Calculated properties

r2SCAN run on HfTi2Fe in Immm, orthorhombic finished: volume = 16.1 Å³ per atom
rVV10 run on Sn3Pt2S8Se2 in P3m1, trigonal finished: volume = 22.4 Å³ per atom
vdW-DF2 run on SnSe2 in I-42d, tetragonal (remark: doubtful: it relaxed to a cell whose proportions differ from the given one's by over 8%) finished: volume = 35.3 Å³ per atom; vs expt.: SnSe2 (P-3m1): volume 25.64 Å³/atom (diffraction)
PBEsol run on Fe5Ga in Cmmm, orthorhombic finished: volume = 11.3 Å³ per atom
LDA run on InAl4As2Sb3 in Cm, monoclinic finished: volume = 26.7 Å³ per atom
LDA run on VMoNbS6 in Cm, monoclinic, (001) biaxial strain, ε = -1% finished: volume = 16.5 Å³ per atom
r2SCAN run on NbTi2 in Fd-3m, cubic finished: volume = 17.6 Å³ per atom
HSE06+D3 run on Mg2Sc2S2Se3 in P-3m1, trigonal finished: volume = 24.6 Å³ per atom
PET-OMat-S+D3(BJ) (machine-learned potential) run on ordered GaTe0.5S0.5 in P63mc, hexagonal, external pressure of 4 GPa finished: volume = 23.2 Å³ per atom
SG4 run on TaSn in I4/mmm finished: volume = 22.0 Å³ per atom
HISS run on LiSrRhF6 in P312, trigonal finished: volume = 13.9 Å³ per atom
HSE06 run on Sc6Bi2SbS3 in C2/m, monoclinic, uniaxial strain ε = -0.8% along [010] finished: volume = 21.4 Å³ per atom
PBEsol run on Pb4CdSTe4 in R-3m, +3% uniaxial strain along [1-100] finished: volume = 30.7 Å³ per atom
WC run on GeS2 in Fdd2 finished: volume = 27.7 Å³ per atom; vs expt.: volume 24.82 Å³/atom (diffraction)
HISS+SOC run on AgCu2VSe4 in P-42m, tetragonal finished: volume = 25.1 Å³ per atom
r²SCAN+SOC run on MgAg2In in Fm-3m, cubic finished: volume = 18.7 Å³ per atom